We ran PBE+D3 on orthorhombic Ba$_4$Ru$_3$O$_{10}$ in Cmce, orthorhombic and found that its a-axis lattice constant is 5.762 Å, its unit-cell parameter b is 13.248 Å and its lattice parameter c is 13.093 Å. Experimentally, it has a = 5.767, b = 13.245, c = 13.064 Å (10 K, neutron powder diffraction, on the paper's own axes).

When monoclinic RhSi in P2$_1$/c, monoclinic is calculated with HSEsol, the volume per atom is 12.7 Å³/atom. Experiment gives RhSi (P21/c) a volume of 13.04 Å³/atom (diffraction).

When Mn7SiO12 in I41/acd is calculated with MS2, the Mn spin moment is 4.12 Bohr magnetons.

When Ni2B in I4/mcm is calculated with MACE-MPA-0 (a learned potential that was trained on PBE), at its own relaxed structure and not DFT's, the volume per atom is 8.8 Å³/atom. Experimentally, Ni2B (I4/mcm) has a volume of 8.82 Å³/atom (diffraction).

We ran PBE0 on spinel NiCr$_2$O$_4$ in Fd$\bar{3}$m, cubic and found that its calculated E$_g$ is 4.38 eV. Experiment gives it an optical gap of 1.8 eV (spinel, ceramic, 298 K, UV-Vis absorption).

We ran r2SCAN0 on NaMnF3 in Pnma and found that its bulk elastic modulus is 71 GPa.

We ran HSE06+D3 on tetragonal IrO$_2$ in P4$_2$/mnm, tetragonal and found that its a-axis lattice constant is 4.463 Å and its lattice parameter c is 3.132 Å. In experiments on IrO2 (P42/mnm), a = 4.49, c = 3.14 Å (rutile).

When spinel Sn3N4 in Fd-3m is calculated with SCAN, the elastic stiffness constant C$_{33}$ is 280 GPa, the elastic stiffness constant C$_{44}$ is 140 GPa and the elastic stiffness constant C$_{66}$ is 140 GPa.

We ran r2SCAN+rVV10 on half-Heusler ZrNiSn and found that its a-axis lattice constant is 6.094 Å. Experiment gives it a = 6.113 Å (high-resolution synchrotron powder diffraction).

We ran PBEsol on fergusonite LaNbO$_4$ in C2/c, monoclinic and found that its calculated direct band gap is 3.81 eV. Experiment gives LaNbO4 (C2/c) an optical gap of 4.35 eV (from a fit that allows for excitons, at an unstated temperature, by diffuse reflectance, on a powder).

When NaBrO3 in P213 is calculated with BLYP, the total (electronic + ionic) dielectric constant is 6.6. In experiments on it, the static permittivity is 5.7 (298 K, unclamped, at 1 kHz).

When filled skutterudite CaFe$_4$Sb$_{12}$ is calculated with PBE0, the Fe spin moment is 2.10 Bohr magnetons.

We ran G0W0 from r2SCAN on beta-LiGaO$_2$ (at the r2SCAN geometry) and found that its calculated E$_g$ is 6.16 eV. In the lab, it shows a band gap of 5.6 eV (powder, optical band gap).

We ran PBEsol on rock salt KBr in Fm$\bar{3}$m, cubic (using the r2SCAN-rVV10 relaxed structure) (remark: on the structure from r²SCAN+rVV10, of the electrons alone, at long wavelengths) and found that its optical index n is 1.62 and its birefringence is 0.000. Experiment gives KBr (Fm-3m) a refractive index of 1.5599 (at 589.3 nm, 293 K).

We ran BLYP on tetragonal Cr$_5$B$_3$ in I4/mcm, tetragonal and found that its formation energy per atom is -0.31 eV per atom. As measured, it has a formation enthalpy of -248.9 kJ/mol (tetragonal, 298 K).

We ran revTPSS on β-BeI$_2$ (remark: it relaxed far from the starting structure) and found that its a-axis lattice constant is 13.225 Å and its lattice parameter c is 21.229 Å. In experiments on it, a = 12.19, c = 21.325 Å (diffraction).

When D022 NbAl$_3$ in I4/mmm, tetragonal is calculated with optB88-vdW, the formation energy per atom is -0.42 eV per atom.

We ran vdW-DF2 on rhombohedral NiS and found that its formation energy per atom is -0.34 eV per atom. Experimentally, NiS (R3m) has a formation enthalpy of -82 kJ/mol, or -0.425 eV/atom (millerite, 298.15 K).

When stannite Cu$_2$CoSnS$_4$ is calculated with r2SCAN+rVV10, the formation energy per atom is -0.47 eV per atom.

When tetragonal TlInTe2 in I4/mcm is calculated with r2SCAN+D3, the a-axis lattice constant is 8.561 Å and the lattice parameter c is 7.239 Å. Experimentally, it has a = 8.494 Å.

We ran r2SCAN on dimorphite (As$_4$S$_3$) in Pnma, orthorhombic and found that its bulk elastic modulus is 6 GPa. When As4S3 (Pnma) is measured, the bulk modulus is 17 GPa (β, 298 K, isothermal).

We ran r2SCANh on yellow-phase CsSnI3 in Pnma and found that its formation energy per atom is -1.08 eV per atom.

We ran r2SCAN+D3 on pyrite-type OsS$_2$ in Pa$\bar{3}$, cubic and found that its calculated direct band gap is 0.45 eV.

When orthorhombic CeNiC$_2$ in Amm2, orthorhombic is calculated with r2SCAN+rVV10, Reuss's bound, as under hydrostatic pressure, the bulk elastic modulus is 141 GPa.